Q: What does r2SCAN, of the electrons alone, at long wavelengths give for AlBN2 [P2]?
A: The birefringence is 0.194 and the refractive index is 2.064.

Q: What does r2SCAN+rVV10 give for LiHgGaTe3 [C2221]?
A: The theoretical least direct gap is 1.15 eV.

Task: estimate the r2SCAN result for MoTa [Imma].
Answer: shear modulus 97 GPa and Young's modulus 257 GPa

Q: What does LDA give for IrRh2Ni2 [C2/m]?
A: The density is 14.10 g/cm³, the energy above competing phases is 24 meV/atom and the states at Fermi level is 1.26 per eV per atom.

As measured, AlSb (zincblende, F-43m) has a bulk modulus of 58 GPa.
Q: What does r2SCAN give for wurtzite aluminium antimonide?
A: The bulk modulus is 56 GPa.

Task: estimate the linear response in r2SCAN result for AgIr3O8 [C2/m].
Answer: electron-phonon coupling λ in r2SCAN 0.27

Q: What does Boltzmann equation in PET-OMat, on a structure that the potential relaxed and DFT didn't give for V2NiCu2O7 [R-3c] (temperature: 300)?
A: The share of the lattice thermal conductivity that is tunnelling between modes at 300 K by the Boltzmann equation in a learned potential is 14.03 %, the share of the heat-carrying phonons' scattering that is by four-phonon collisions at 300 K by the Boltzmann equation in a learned potential is 15.1 %, the free path beyond which half of the heat is carried at 300 K by the Boltzmann equation in a learned potential is 23.4 nm, the lattice thermal conductivity along a at 300 K by the Boltzmann equation in a learned potential is 2.35 W/(m K), the lattice thermal conductivity along b at 300 K by the Boltzmann equation in a learned potential is 2.35 W/(m K) and the lattice thermal conductivity along c at 300 K by the Boltzmann equation in a learned potential is 2.35 W/(m K).

Task: estimate the HSE06 result for Mg2AsI3Br4 [P-3].
Answer: magnetic moment 0.00 μB per atom

Task: estimate the r2SCAN result for PbSb2O6-type calcium metaantimonate [P-31m].
Answer: magnetic moment 0.00 μB per atom

Task: estimate the r2SCAN+rVV10 result for Sn2LiNaBr3Cl3 (10-11) [R3].
Answer: surface energy 0.23 J/m²

Task: estimate the r2SCAN+rVV10 result for CuTeSeBr [P21/c].
Answer: magnetic moment 0.00 μB per atom

Task: estimate the r2SCAN result for Hf2ZrN [Cmmm].
Answer: density 10.88 g/cm³, energy above competing phases 6 meV/atom, cohesive energy 6.88 eV/atom and states at Fermi level 0.40 per eV per atom

Task: estimate the r2SCAN+rVV10 result for BiPd2 [P63/mmc].
Answer: volume 18.4 Å³ per atom

Task: estimate the r2SCAN result for Ga8Fe17MnTa6 [I4mm].
Answer: volume 13.1 Å³ per atom

Experimentally, VO2 (monoclinic, P21/c) has a cohesive energy of 5.9241 eV per atom (0 K). Experimentally, VO2 (monoclinic, P21/c) has a density of 4.65 g/cm³ (X-ray density).
Task: estimate the r2SCAN result for vanadium(IV) oxide [C2/m].
Answer: density 4.45 g/cm³, energy above competing phases 68 meV/atom and cohesive energy 6.02 eV/atom

Q: What does HSE06 give for CrVO4H2 [Pmn21]?
A: The theoretical band gap is 2.39 eV.

Task: estimate the r2SCAN result for low-temperature argyrodite Cu8GeS6.
Answer: theoretical band gap 0.97 eV

Task: estimate the PBEsol result for V3B8 [C2/m].
Answer: density 4.72 g/cm³, energy above competing phases 38 meV/atom and states at Fermi level 0.27 per eV per atom

Task: estimate the r2SCAN result for CdSbP (001) [P41].
Answer: surface energy 0.29 J/m²

Q: What does the Wannier-Mott model (on r2SCAN's masses and permittivity) give for AlGa2P3 [I-4m2] (remark: by the Wannier-Mott model)?
A: The theoretical binding energy of the exciton that the optical gap counts is 0.03 eV.

Task: estimate the r2SCAN result for ZrTiSi [P-62m].
Answer: magnetic moment 0.00 μB per atom

Q: What does r2SCAN+rVV10 give for W2LiO4Br5 [P-1]?
A: The volume is 22.2 Å³ per atom.

When ZnBa2S3 (Pnma) is measured, the band gap is 3.18 eV (powder, optical absorption spectrum).
Q: What does HSE06 give for ZnBa2S3 [Pnma]?
A: The theoretical least direct gap is 2.94 eV.

Q: What does r2SCAN, for the best-conducting or the mean polarisation give for IrSn2 [Fm-3m] (remark: above a zero of ε1 at 2.32 eV that is too damped to count)?
A: The energy of the lowest plasmon for the best-conducting or the mean polarisation is 16.45 eV.